Computed values

* niobium vanadium oxide NbVO$_{5}$ (No. 8), at 12 GPa: PET-OMat-S (machine-learned potential) atomic volume 12.6 Å³/atom
* Hf$_{5}$Ga$_{3}$ intermetallic (No. 193), -2.4% biaxial strain in the (0001) plane: PET-MAD-S 1.6 (machine-learned potential) atomic volume 18.9 Å³/atom [experimental value: unstrained Hf5Ga3 (P63/mcm): volume = 19.48 Å³/atom (diffraction)]
* MgAg intermetallic (No. 166): PBEsol atomic volume 18.1 Å³/atom [experimental value: MgAg (Pm-3m): volume = 18.16 Å³/atom (diffraction)]
* rhombohedral Sb: PBE atomic volume 31.8 Å³/atom [experimental value: volume = 30.20 Å³/atom (diffraction)]
* Y2GaAlO6 (Cm): SevenNet-l3i5+D3(BJ) (machine-learned potential) formation energy per atom -2.91 eV atom⁻¹
* LuScSi$_{2}$O$_{7}$ (No. 12), C2 order with 67% unlike pairs: WC (remark: doubtful: it includes the strain energy of another functional's geometry) formation energy per atom -3.21 eV atom⁻¹
* Mo2Re2S5Se3 (Pm), +4.5% shear strain between [010] and [001]: r2SCAN+rVV10 computed E$_{gap}$ 0.00 eV
* Ge-I: rev-vdW-DF2 Vickers hardness (empirical model) 6.046 GPa, polycrystalline longitudinal sound velocity 4.742 km s⁻¹, aggregate shear-wave velocity V$_{S}$ 2.819 km s⁻¹, θ$_{D}$ from elastic constants 322.4 K [experimental value: Knoop hardness = 800 kgf/mm² (diamond, 298 K), longitudinal speed of sound = 5.18 km/s (293 K), transverse speed of sound = 3.26 km/s, Debye temperature = 360 K (3-layer polytype, calorimetric, fitted where Cm = half of 3R)]
* KNaH2 (P4/mmm), +1.5% shear strain between [110] and [001]: RPBE+D3 wavenumber of the lowest-lying optical phonon at the Brillouin zone centre (negative if imaginary) -134.3 cm^-1
* PbSn$_{2}$SSe$_{2}$ (No. 164), -3.6% biaxial strain in the (11-20) plane: PBEsol cell length a 4.101 angstrom, unit cell dimension c 9.885 angstrom, density 7.096 g/cm3, average nearest-neighbor distance 2.826 angstrom, minimum first-shell coordination distance d$_{min}$ of Pb 2.930 angstrom, maximum first-shell bond length around lead 3.022 angstrom
* molybdenum arsenide MoAs (No. 109): PBEsol atomic volume 15.9 Å³/atom
* InGa3Sb4 (Amm2), at 2 GPa: r²SCAN atomic volume 29.3 Å³/atom